DFT results

LaAuS$_2$ (space group P2$_1$/m), uniaxially strained by +1.2% along [100]; PBEsol; average volume per atom 30.5 Å³ per atom
hexagonal ZnSe; PBEsol; average volume per atom 22.4 Å³ per atom [expt.: volume = 22.39 Å³/atom (diffraction)]
MgCu$_3$B (space group Pm$\bar{3}$m); r2SCAN; average volume per atom 12.5 Å³ per atom
vacancy-ordered double perovskite Rb$_2$SnCl$_6$; PBEsol; average volume per atom 28.5 Å³ per atom [expt.: volume = 28.94 Å³/atom (diffraction)]
tetragonal scheelite LuNbO$_4$; AM05; average volume per atom 11.8 Å³ per atom
LiYS$_2$ (space group I4$_1$/amd); PET-MAD-S 1.6+D3(BJ) (machine-learned potential); average volume per atom 20.2 Å³ per atom
SiO$_2$ (space group C222$_1$), uniaxially strained by +4.5% along [001]; r2SCAN+D3(BJ) (remark: doubtful: the cell's symmetry or starting geometry may have kept it from a lower structure); average volume per atom 15.1 Å³ per atom [expt.: unstrained SiO2 (C2221): volume = 15.08 Å³/atom (diffraction)]
Ga$_2$NAs (space group P3m1), (0001)-plane biaxial strain: +0.5%; HISS; average volume per atom 16.5 Å³ per atom